| crystal | space group | system | theory | remark | result | experiment |
|---|---|---|---|---|---|---|
| SnTe | I4/mmm | - | r²SCAN | - | energy of formation -0.21 eV/atom | SnTe (cubic, Fm-3m): formation enthalpy -61.1 kJ/mol, or -0.317 eV/atom |
| MnPt3Ni12 | P4/mmm | - | r²SCAN | - | net moment 0.89 μB/atom | - |
| Ni2Ge | P4/nmm | - | GGA-PBEsol | - | calculated band gap 0.00 eV | - |
| HfRuI6 | P-31m | - | rev-vdW-DF2 | - | calculated band gap 1.07 eV | - |
| Pb4GaTaO8 | Cmmm | at p = 6 GPa | OFR2 | - | calculated smallest direct gap 1.774 eV | - |
| Ca2InAgTe4 | P2/m | - | GGA-PBEsol | - | energy of formation -0.79 eV/atom | - |
| Sr2Zn4Ga3Sn | P-4m2 | at p = 6 GPa | GGA-PBEsol | - | calculated band gap 0.00 eV | - |
| Mo4CoGaS8 | F-43m | - | PBEsol+DMFT | - | largest lasting moment of a d shell in the paramagnet 0.799 μB; largest instantaneous moment of a d shell 1.705 μB; mass enhancement of the quasiparticles 1.555 | - |
| AgAlS2 | P3m1 | - | GGA-PBEsol | doubtful | mean electron mass 0.37 m_e | - |
| FeGaAl | P42/mmc | - | r²SCAN | not the ground state | transverse speed of sound in a polycrystal 3.574 km/s; elastic Debye temperature 475.3 K | - |
| C6H6AlIO2 | P-1 | at p = 2 GPa | rVV10 | - | volume 10.9 Å³/atom | - |
| wurtzite GaP | P63mc | - | HSE | - | volume 20.3 Å³/atom | GaP (F-43m): volume 20.24 Å³/atom (diffraction) |
| Ga3Al3N4P2 | P3m1 | -4.5% [11-20] uniaxial strain, lateral dimensions fixed | r²SCAN | - | density of states within about 0.4 eV of the Fermi level 0.072 states/eV per atom; energy relative to the unstrained cell 23.43 meV/atom; uniaxial stress, positive in tension -12.40 GPa | - |
| YAsTe | Pnma | +4.5% shear strain between [001] and [100] | r²SCAN | - | calculated band gap 0.00 eV | - |
| IrPt5 | C2/m | - | GGA-PBEsol | - | density of states within about 0.2 eV of the Fermi level 1.558 states/eV per atom | - |
| Cs2AgRhCl6 | Fm-3m | - | GGA-PBEsol | - | mean electron mass 0.41 m_e | - |
| MoO3-II | P21/m | +4.5% shear strain between [100] and [010] | r²SCAN | - | calculated band gap 2.23 eV | unstrained MoO3 (α): band gap 3.0 eV (approximate, reported values vary from 2.7 to 3.2 eV) |
| CdTeMoO6 | P-421m | - | rVV10 | - | volume 14.4 Å³/atom | volume 14.07 Å³/atom (293 K, diffraction) |
| Hf3Bi2Sb | Cmcm | - | HSE12s | - | density of states within about 0.4 eV of the Fermi level 0.424 states/eV per atom | - |
| BiSbS4 | P1 | P1 ordering, 60% unlike pairs | PET-OMAD-S+D3(BJ) (machine-learned potential) | - | volume 21.4 Å³/atom | - |
| Bi2SiN2O2 | P-3m1 | constrained to the Bi2CN2O2 lattice | r²SCAN | - | mean distance to the nearest neighbour 1.923 Å; mean distance from the Si site to its 2 nearest neighbours 1.576 Å | - |
| Pb4Cd2TeSSe4 | C2 | +0.8% isotropic strain within the (100) plane | r²SCAN | - | energy relative to the unstrained cell 0.667 meV/atom; mean in-plane stress, positive in tension 0.540 GPa | - |
| Zr2N2O | I4/mmm | +1% isotropic strain within the (100) plane | GGA-PBEsol | doubtful | hole mass (harmonic mean over directions) 0.755 m_e | - |
| RuPdNi2B2 | Fmm2 | -1.6% isotropic strain within the (010) plane | optB88-vdW | doubtful: the average over energy may be far from the value at the Fermi level itself, and can even change the other way | density of states within about 0.2 eV of the Fermi level 0.465 states/eV per atom | - |